r²SCAN+D3(BJ) run on rhombohedral SnS₂ (stannic sulfide) [R3̄m, No. 166] finished: lattice constant a = 3.659 Å, unit cell dimension c = 53.49 Å, mass density = 4.407 g/cc, nearest-neighbor distance averaged over all atoms = 2.569 Å, minimum first-shell distance around Sn = 2.568 Å, longest Sn–X distance (X = first-shell neighbor) = 2.569 Å [experiment: a = 3.64, c = 53 Å (rhombohedral R-3m); SnS2 (P-3m1): density = 4.5 g/cm³ (288 to 298 K)]
DFT-r2SCAN run on hexagonal Mo₂WTaSe₈ [P6̄m2, No. 187], (0001) biaxial strain, ε = -3% finished: DOS near EF (about ±0.4 eV) = 0.239 states/eV per atom
DFT (LDA) run on hexagonal SnSc₄C₂Se [P6̄m2, No. 187] finished: V/N = 16.5 Å³ per atom
HSE06+D3(BJ) run on C5H8N4O4 [Cc], at 2 GPa finished: V/N = 8.5 Å³ per atom [experiment: C5H8N4O4 (Cc) at ambient pressure: volume = 9.56 Å³/atom (293 K, diffraction)]
DFT-PBEsol run on hexagonal ordered Sc₂In₀.₅Ga₀.₅N [P6̄m2, No. 187] finished: formation energy per atom = -1.30 eV atom⁻¹
DD-RSH-CAM run on tetragonal CdAgPS₄ [I4̄, No. 82], lattice parameters set to NaCdPS₄ values finished: calculated smallest valence-to-conduction band gap at the same k-point = 3.816 eV
DFT-PBEsol run on TaTiRu10 [Pmmm] finished: formation energy per atom = -0.09 eV atom⁻¹
DFT-r2SCAN run on Ni3Ag2IrCu9 [Cm] (remark: doubtful) finished: formation energy per atom = 0.18 eV atom⁻¹
DFT-PBEsol run on cubic Co₂Sc [Fd3̄m, No. 227], magnetic ordering: ferromagnetic finished: V/N = 13.0 Å³ per atom [experiment: Co2Sc (Fd-3m): volume = 13.63 Å³/atom (diffraction)]
PBEsol+DMFT run on monoclinic InRuO₄ [P2₁/c, No. 14], (001) biaxial strain, ε = +1.5% finished: calculated VBM–CBM gap = 0.49 eV
mTASK run on corundum-type diindium trioxide [R3̄c, No. 167], +0.75% shear deformation between [0001] and [11̄00] finished: calculated VBM–CBM gap = 2.75 eV [experiment: unstrained In2O3 (corundum type, R-3c): band gap = 3.0 eV (approximate)]
rev-vdW-DF2 run on orthorhombic HNiO₂ [Pmn2₁, No. 31] finished: reflectance at 589 nm = 36.95 %, refractive index at 589 nm = 2.479, k (589 nm) = 1.903, refractive index at 193 nm = 0.838, k (193 nm) = 1.049
DFT (LDA) run on tetragonal Au₂MnSc [P4/mmm, No. 123], lattice parameters set to ScMnPt₂ values finished: net magnetic moment μ = 0.57 μ_B/atom
DFT-PBEsol run on cubic SnCo₂Cr [Fm3̄m, No. 225] (remark: without LO-TO splitting) finished: ω_max(Γ) = 240 cm⁻¹
DFT-PBEsol run on L10 PtNi [P4/mmm, No. 123] finished: V/N = 12.8 Å³ per atom
HISS run on D03 triiron aluminide, under uniaxial strain of -3.6% in the [111] direction finished: calculated VBM–CBM gap = 0.00 eV [experiment: unstrained Fe3Al (Fm-3m): band gap = 0 eV (metallic, no gap)]
GFN1-xTB (tight binding) run on monoclinic SnMo₂TiS₈ [P2/m, No. 10], external pressure of 4 GPa finished: DOS near EF (about ±0.4 eV) = 0.563 states/eV per atom
HISS run on monoclinic C₈H₁₀N₂ [P2₁/c, No. 14], external pressure of 8 GPa (remark: doubtful) finished: me* = 1.13 mₑ
DFT (LDA) run on orthorhombic GaCoGe [Pnma, No. 62] finished: DOS near EF (about ±0.4 eV) = 0.598 states/eV per atom
r²SCAN+rVV10 run on monoclinic W₃ZrSSe₇ [Cm, No. 8] finished: mass density = 7.791 g/cc, nearest-neighbor distance averaged over all atoms = 2.534 Å, lattice constant a = 26.33 Å, cell parameter along the b axis = 3.395 Å, unit cell dimension c = 5.989 Å, ∠(a, c) of the conventional cell = 102.2 degrees
optB88-vdW run on Cu2CdSnS3Se [Cc] finished: calculated VBM–CBM gap = 0.00 eV
optB88-vdW run on rhombohedral COS (carbonyl sulphide) [R3m, No. 160] finished: me* = 1.86 mₑ
PBEsol+DMFT run on Ba4NiP [P2/m] finished: largest screened d-shell local moment in the paramagnetic phase = 0.020 Bohr magnetons, instantaneous d-shell moment (maximum over sites) = 0.770 Bohr magnetons, quasiparticle mass enhancement factor m*/mb = 1.006
rev-vdW-DF2+U run on monoclinic ordered RbNaAgSb₀.₅P₀.₅ [Pm, No. 6] finished: me* = 0.25 mₑ